Calculated properties

Within MVS, W7Hf2 (space group P-3m1) (-1% (0001) biaxial strain) is found to have a calculated VBM–CBM gap of 0.00 eV.
ordered CuGa0.5Al0.5O2 (space group P-3m1) was studied in SevenNet-l3i5 (machine-learned potential), where its lowest optical-branch frequency at the BZ center (negative for an imaginary mode) equals 61.03 cm⁻¹.
Within DFT (PBEsol), Al3SbAs2 (space group P-3m1) is found to have a DOS within ~0.2 eV of EF of 0.331 states/eV per atom, a Hill-averaged shear modulus GH of 38.65 GPa, a Young's modulus (Voigt–Reuss–Hill average) of 99.71 GPa, an elastic constant C11 of 130.4 GPa, an elastic constant C12 of 54.75 GPa and an elastic constant C13 of 53.69 GPa.
In2NiGd (space group Cmcm) was studied in r2SCAN meta-GGA (remark: doubtful: it includes the strain energy of another functional's geometry), where its E_f equals -0.50 eV/atom.
RbBrF (space group I4/mmm) was studied in HSE06 hybrid DFT, where its E_f equals -1.87 eV/atom.
ordered Cd0.6Zn0.4S0.8Se0.2 (space group Imm2) was studied in SOGGA (remark: doubtful: it includes the strain energy of another functional's geometry), where its E_f equals -0.46 eV/atom.
Within DFT (PBEsol), La3TiAl2O9 (space group P-3m1) (-1.5% biaxial strain in the (11-20) plane) is found to have a DOS within ~0.4 eV of EF of 0.301 states/eV per atom, an electron spin polarization in an energy window around EF of 43.45 %, a maximum site-projected spin moment of 0.550 μB, an E(ε) − E(0) of 4.805 meV/atom and a mean biaxial stress (tension positive) of -4.748 GPa.
Within r2SCAN meta-GGA, Ta4Pd3Au (space group Pm) (+1% biaxial strain in the (100) plane, other dimensions held) is found to have an average nearest-neighbor distance of 2.686 Å, a shortest bond length from Au to its first coordination sphere of 2.723 Å and a longest Au bond length in the first coordination shell of 2.821 Å.
W3Se2Te4 (space group P3m1) (-0.8% axial strain in the [1-100] direction) was studied in rev-vdW-DF2, where its harmonic mean of the directional hole effective masses equals 0.677 m_0, its E(ε) − E(0) equals 0.730 meV/atom and its longitudinal stress in uniaxial tension (+) or compression (−) equals -1.163 GPa.
Co2FeHf3 (space group P-3m1) (under +6.75% shear between [11-20] and [1-100]) was studied in BEEF-vdW, where its net magnetization equals 0.33 μ_B/atom.
Within DFT (PBEsol), ScInN2 (space group R-3m) is found to have an incompressibility of 196 GPa.
HgMnTe2 (space group R-3m) (up-up-down-down antiferromagnetic order) was studied in DFT (PBEsol) (remark: doubtful), where its energy relative to the solution from a ferromagnetic initial guess equals 76.49 meV per Mn atom.
Within r²SCAN+SOC, kotulskite (PdTe) (space group P63/mmc) (+2.25% shear strain between [1-100] and [0001]) is found to have a calculated VBM–CBM gap of 0.00 eV. When unstrained PdTe (NiAs type, P63/mmc) is measured, the band gap is 0 eV (a metal, no gap).
Within r2SCAN meta-GGA, In4GaAlAs6 (space group Cm) (-0.8% biaxial strain in the (001) plane) is found to have a volume of 26.2 Å³ per atom.
ordered Zn0.75Hg0.25S0.75Te0.125Se0.125 (space group Imm2) (-1.6% (001) biaxial strain) was studied in DFT (PBEsol), where its volume equals 21.8 Å³ per atom.
Within HSE06 hybrid DFT, CoSr3N3 (space group Cmcm) is found to have a calculated Eg^dir of 1.503 eV and a maximum site-projected spin moment of 1.687 μB.
NiCo2Fe (space group P2/m) was studied in DFT (PBEsol), where its DOS within ~0.2 eV of EF equals 0.881 states/eV per atom, its mean Fermi speed equals 2.946 10⁵ m/s, its electron spin polarization in an energy window around EF equals -59.05 % and its maximum site-projected spin moment equals 2.527 μB.
Within DFT-LDA, CoNi3 (space group P63/mmc) is found to have a net magnetization of 0.88 μ_B/atom. In the lab, Co0.25Ni0.75 (alloy, fcc, Fm-3m) shows a saturation moment per atom of 0.876 μB (298 K).
Sn5Zn2Hf4 (space group P2/m) was studied in DFT (PBEsol), where its lowest optical-branch frequency at the BZ center (negative for an imaginary mode) equals 43.73 cm⁻¹.
C15H15N3O2 (space group P-1) (at 2 GPa) was studied in rVV10, where its harmonic mean of the directional hole effective masses equals 2.326 m_0.
Within rVV10, Sn4Ta4TeSe3 (space group I4mm) (+2% biaxial strain in the (001) plane) (remark: doubtful) is found to have an E(ε) − E(0) of 8.690 meV/atom.
Within PET-MAD-S 1.6 (machine-learned potential), In2BiS4 (space group Imma) (+1.5% uniaxial strain along [010]) (remark: doubtful: it relaxed to a cell whose proportions differ from the given one's by over 8%) is found to have a volume of 25.8 Å³ per atom.
CuInTe2 (space group I-42d) was studied in r2SCAN meta-GGA, where its volume equals 30.3 Å³ per atom. As measured, it has a volume of 29.33 Å³/atom (diffraction).
Co2Cu13 (space group C2/m) was studied in EAM (force field), where its Hill-averaged shear modulus GH equals 51.70 GPa, its Young's modulus (Voigt–Reuss–Hill average) equals 137.4 GPa, its Hill-averaged Poisson ratio equals 0.329, its longitudinal wave speed cL in a polycrystal equals 4.769 km s⁻¹, its polycrystalline shear wave velocity equals 2.409 km s⁻¹ and its ΘD (elastic) equals 353.9 K.